| crystal | space group | case | method | result | experiment |
|---|---|---|---|---|---|
| orthorhombic Sc3GaInN5 | #44 | - | r2SCAN meta-GGA | a-axis length 3.163 Å; b lattice parameter 4.525 Å; lattice constant c 15.77 Å; ρ_calc 5.732 g/cm3; mean NN distance 2.202 Å | - |
| CuBS2 | I-42d | +3% biaxial strain in the (110) plane | r2SCAN meta-GGA | a-axis length 5.026 Å; lattice constant c 9.314 Å; ρ_calc 3.914 g/cm3; mean NN distance 2.038 Å; minimum distance from B to its nearest neighbors 1.961 Å; d_max from B to its first coordination shell 1.994 Å | unstrained CuBS2 (I-42d): a = 5.044, c = 8.947 Å (powder X-ray diffraction) |
| monoclinic Ca2AuGa3 | #8 | uniaxial strain ∥ [001]: -1.6% | r2SCAN meta-GGA | a-axis length 10.54 Å; b lattice parameter 4.461 Å; lattice constant c 7.145 Å; ρ_calc 6.433 g/cm3; mean NN distance 2.772 Å; minimum distance from Ga to its nearest neighbors 2.612 Å | - |
| MgCu2SiSe4 | Pmn21 | - | r2SCAN meta-GGA | a-axis length 7.955 Å; b lattice parameter 6.782 Å; lattice constant c 6.514 Å; ρ_calc 4.681 g/cm3; mean NN distance 2.357 Å; minimum distance from Mg to its nearest neighbors 2.558 Å | a = 7.953, b = 6.797, c = 6.507 Å (293 K, diffraction, on the paper's own axes), density 4.676 g/cm³ (orthorhombic, single crystal, calculated from X-ray cell) |
| trigonal ordered Si0.5Ge0.5 | #164 | - | r2SCAN meta-GGA | a-axis length 3.907 Å; lattice constant c 6.460 Å; ρ_calc 3.917 g/cm3; mean NN distance 2.396 Å | - |
| orthorhombic Na2LiTlI4 | #65 | - | r2SCAN meta-GGA | a-axis length 9.342 Å; b lattice parameter 13.05 Å; lattice constant c 4.542 Å; ρ_calc 4.588 g/cm3; mean NN distance 3.167 Å; minimum distance from Tl to its nearest neighbors 3.450 Å | - |
| Hf2ZrN | Cmmm | -1.2% uniaxial strain along [010] | r2SCAN meta-GGA | a-axis length 4.883 Å; b lattice parameter 8.971 Å; lattice constant c 3.203 Å; ρ_calc 10.94 g/cm3; mean NN distance 2.235 Å; minimum distance from N to its nearest neighbors 2.167 Å | - |
| CdCN2 | I-42d | - | HSE06 hybrid DFT | a-axis length 9.874 Å; lattice constant c 5.606 Å; ρ_calc 3.706 g/cm3; mean NN distance 1.467 Å; minimum distance from N to its nearest neighbors 1.221 Å; d_max from N to its first coordination shell 1.221 Å | - |
| GaB3Sb2As2 | Cm | +2% uniaxial strain along [010] | r2SCAN meta-GGA | a-axis length 12.21 Å; b lattice parameter 3.755 Å; lattice constant c 6.482 Å; ρ_calc 5.623 g/cm3; mean NN distance 2.199 Å; minimum distance from B to its nearest neighbors 2.104 Å | - |
| alpha-bismuth oxide | - | - | DFT (PBEsol) | a-axis length 5.853 Å; b lattice parameter 8.096 Å; lattice constant c 7.423 Å; ρ_calc 9.515 g/cm3; mean NN distance 2.168 Å; ∠(a, c) of the conventional cell 112.4 degrees | a = 5.849, b = 8.164, c = 7.504 Å (alpha, monoclinic, 300 K, synchrotron powder XRD, on the paper's own axes), density 9 g/cm³ (bismite) |
| PdAlTe4 | C2/m | -1.6% biaxial strain in the (001) plane | r2SCAN meta-GGA | a-axis length 12.67 Å; b lattice parameter 4.009 Å; lattice constant c 7.001 Å; ρ_calc 6.803 g/cm3; mean NN distance 2.717 Å; minimum distance from Te to its nearest neighbors 2.686 Å | - |
| cubic Co5Al3 | #229 | - | r2SCAN meta-GGA | a-axis length 5.675 Å; ρ_calc 6.826 g/cm3; mean NN distance 2.457 Å; average distance between Al and its 8 nearest neighbours 2.457 Å | - |
| orthorhombic ZrAl | #62 | - | r2SCAN meta-GGA | a-axis length 5.763 Å; b lattice parameter 4.662 Å; lattice constant c 5.772 Å; ρ_calc 5.062 g/cm3; mean NN distance 2.868 Å | ZrAl (Cmcm): density 5.022 g/cm³ (X-ray density) |
| cubic Ba2ScVO6 | #225 | - | r2SCAN meta-GGA | a-axis length 8.056 Å; ρ_calc 5.926 g/cm3; mean NN distance 2.114 Å | - |
| Mg2Cd4TeSSe4 | C2/m | - | r2SCAN meta-GGA | a-axis length 6.942 Å; b lattice parameter 12.02 Å; lattice constant c 6.918 Å; ρ_calc 5.941 g/cm3; mean NN distance 2.747 Å; ∠(a, c) of the conventional cell 109.4 degrees | - |
| tetragonal BaZnAlSi2 | #119 | - | r2SCAN meta-GGA | a-axis length 4.524 Å; lattice constant c 10.23 Å; ρ_calc 4.534 g/cm3; mean NN distance 2.739 Å | - |